## ordered Hf0.5Zr0.5O2 [Pc]
PBE0@PBE results
calculated band gap: 6.6 eV

## ordered In0.5Al0.5P [P-4m2], under biaxial strain of -0.8% in the (001) plane
LDA results
frequency of the lowest Γ-point optical mode (negative values denote imaginary frequencies): 96.91 1/cm

## Hf2NbCr2N5 [R3m], -3% biaxial strain in the (0001) plane
LDA results
remark: doubtful
magnetization M: 0.3 Bohr magnetons per atom

## Sn2In4Au3 [P3m1]
TPSS results
enthalpy of formation: -0.2 eV per atom

## VSSe, sheet, -1% biaxial strain in its plane
PBE results
remark: doubtful
ionization energy: 5.9 eV

## 1T-SnSe2 [P-3m1], under biaxial strain of -1.5% in the (0001) plane
LDA results
mean atomic volume: 24 Å3/atom
lab value: unstrained SnSe2 (P-3m1): volume 25.74 Å³/atom (diffraction)

## HfTiBa2O6 [Fm-3m]
SevenNet-l3i5 (machine-learned potential) results
enthalpy of formation: -3.2 eV per atom

## rosiaite-type SrSb2O6, (0001) biaxial strain, ε∥ = -3.6%, ε⊥ = 0
PBE results
mean nearest-neighbor separation: 2.046 angstrom
minimum first-shell distance around Sb: 1.990 angstrom
longest Sb–neighbour distance in the first coordination sphere: 1.990 angstrom

## NbSi [Cmmm]
PBEsol results
frequency of the lowest Γ-point optical mode (negative values denote imaginary frequencies): -75.11 1/cm

## 4H-SiC [P63mc]
PBE results
hole effective mass (harmonic mean over directions): 0.611 m_e
lab value: hole mass 1 m_e (4H, 300 K)

## ordered Ga0.75Al0.25N [P-43m], under biaxial strain of +1.6% in the (001) plane
PET-MAD-S 1.6+D3(BJ) (machine-learned potential) results
remark: without LO-TO splitting
maximum zone-center phonon frequency (no LO-TO splitting): 707 1/cm

## wurtzite ZnO
PBE+D3(BJ) results
bulk modulus K: 136 GPa
lab value: bulk modulus 139.4 GPa (zincite, polycrystal, 298 K, adiabatic, 99% dense, ultrasonic interferometry)

## ordered Cd0.5Zn0.5Se [P-4m2]
r2SCAN+D3(BJ)-ATM results
mean atomic volume: 25 Å3/atom

## Pt2Si3 [P63/mmc], under biaxial strain of -0.75% in the (0001) plane
PBE results
εzz (z normal to the (0001) plane): 0.448 %

## Cd2PbSnS4 [Cmmm]
HSEsol results
calculated band gap: 0.0 eV

## Cr3Te4 [C2/m], opposite spins on successive (010) layers
PBE results
remark: doubtful: it includes the strain energy of another functional's geometry
E − E(FM start): 148.4 meV per Cr atom

## HfSn3F10 [Pmmm]
AM05 results
enthalpy of formation: -2.8 eV per atom

## AlPtTa6 [Pm-3]
MACE-MPA-0 (machine-learned potential) results
bulk modulus K: 200 GPa

## ordered Hf0.5Ti0.5S2 [P21/m]
r2SCAN results
density: 5.197 g/cm3
mean nearest-neighbor separation: 2.483 angstrom
lattice parameter a: 6.434 angstrom
unit-cell parameter b: 3.704 angstrom
c: 9.985 angstrom
conventional unit cell angle β: 107.8 °

## ordered VS1.5Se0.5, nanosheet
PBE results
magnetization M: 0.1 Bohr magnetons per atom

## CuCd2MgO4 [Amm2]
LDA results
remark: doubtful
mean density of states in a window of roughly ±0.2 eV centred on EF: 0.550 states/eV per atom

## ordered Mg0.2Cd0.8Te [I-4m2]
PBEsol results
hole effective mass (harmonic mean over directions): 0.201 m_e

## Ti3NbSi2Ge2 [Pmmm]
rSCAN results
calculated band gap: 0.0 eV

## CsLiAu2Cl6 [I-4m2]
r2SCAN results
enthalpy of formation: -1.0 eV per atom